Calculated properties

With PET-MAD-S 1.6 (machine-learned potential), we obtain for monoclinic BaSrCd4P4 [#12] a K_0 of 55 GPa. Calculations on Pb_In in tetragonal InP [#119] (under -0.5% of biaxial strain in the (001) plane, 1 in 16) with PBE (remark: doubtful) yield a ΔE_sub of 1.3 eV. With r2SCAN, we obtain for a neutral Ti vacancy in TiTaSi2 [P-6m2] (36-atom cell, from the pure elements) a formation enthalpy of 3.0 eV. Calculations on P_S (site 3 of 4) in 8H-ZnS [#186] (4.17% P) with rSCAN yield a calculated maximum gap around the Fermi energy of 2.392 eV and a calculated energy of the lowest unoccupied state relative to the highest occupied state of 0.000 eV. Experiment gives undoped ZnS (8H, P63mc) a band gap of 3.83 eV. With PBE, we obtain for the tetragonal Sr2HfTiO6(100) surface [#87] (8.5 Å film) a surface formation energy of 1.0 J/m². With PBEsol, we obtain for V_O× (site 4 of 6) in orthorhombic HfZrNb2O8 [#25] (24-atom cell) a mean outward displacement of first-shell atoms from the defect site of -0.160 Å and a largest atomic shift in the host crystal of 0.620 Å. With r2SCAN, we obtain for ZrTi2N3 [P-3m1] an electronic DOS in a window of about ±0.4 eV centered on the Fermi energy of 0.375 states/eV per atom. With LDA, we obtain for a nanosheet of rhombohedral GeCrTe3 [#148] (2 layers) an EA of 4.9 eV. With PBE, we obtain for the (010) surface of TaNb [Cmme] (9.4 Å film) an electronic DOS in a window of about ±0.2 eV centered on the Fermi energy of 1.441 states/eV per atom. Calculations on the tetragonal GaPSe4(100) surface [#82] (6.0 Å film) with HSE06@PBE yield a calculated direct gap E_g,dir of 2.519 eV. Calculations on the orthorhombic Fe2Co2PtNi(010) surface [#38] (5.5 Å film) with PBEsol yield an electron work function of 4.9 eV. Calculations on the orthorhombic CrB(001) surface (8.7 Å film) with LDA (remark: doubtful) yield an electron work function of 5.0 eV. Measurements on CrB (Cmcm) find a work function of 3.02 eV (extrapolated to 0 K from linear high-temperature dependence). Calculations on rock-salt CsBr with PBE+D4 yield a calculated bandgap energy of 4.4 eV. Experimentally, CsBr (Pm-3m) has a band gap of 7.3 eV. With r2SCAN, we obtain for the trigonal Ga2NAs(11-20) surface [#156] (9.0 Å film) (remark: doubtful: it includes the strain energy of another functional's geometry) a surface formation energy of 0.1 J/m². Calculations on the rhombohedral NiFe(11-20) surface [#166] (7.5 Å film) with EAM (force field) yield a surface formation energy of 1.9 J/m². Calculations on H_i× in rhombohedral Ge2SSe [#160] (28-atom cell) with LDA yield a largest atomic shift in the host crystal of 0.413 Å. With PBEsol, we obtain for the tetragonal ZnIn2(101) surface [#140] (8.4 Å film) a ⟨d_NN⟩ of 2.796 Å, a film thickness t from the outermost nuclear positions of 7.114 Å and a shortest interatomic contact of 2.662 Å. Calculations on the (110) surface of MgCdSe2 [Pmn21] (7.6 Å film) with HSE06@PBE yield a calculated bandgap energy of 1.9 eV. With PBEsol, we obtain for Ni_Co× in rhombohedral CoNi3Pd4 [#166] (32-atom cell, from the pure elements) a formation enthalpy of -0.2 eV. Calculations on SnGe3O8 [C2] with PBEsol yield a density of 4.185 g/cc, a ⟨d_NN⟩ of 1.774 Å, an a of 6.991 Å, a unit-cell edge length b of 7.000 Å, a c-axis lattice parameter of 7.533 Å and a lattice angle β of the conventional cell of 90.13 degrees. With PBEsol, we obtain for hexagonal Hf3MoW2N6 [#189] a heat of formation of -1.0 eV per atom. Calculations on a nanosheet of orthorhombic WMoTe4 [#51] (1 layer) with rev-vdW-DF2 yield an average electron effective mass of 0.46 m_e. With r2SCAN, we obtain for rhombohedral La4ZrSi2O12 [#148] a density of 6.615 g/cc, a ⟨d_NN⟩ of 1.962 Å, an a of 5.420 Å, a c-axis lattice parameter of 26.50 Å, an average distance from Zr to its 6 nearest neighbors of 2.063 Å and an average distance from Si to its 6 nearest neighbors of 1.813 Å. Calculations on the orthorhombic In5As3Sb2(100) surface [#44] (6.8 Å film) with PBE yield a ⟨d_NN⟩ of 2.711 Å, a film thickness t from the outermost nuclear positions of 5.270 Å and a shortest interatomic contact of 2.657 Å.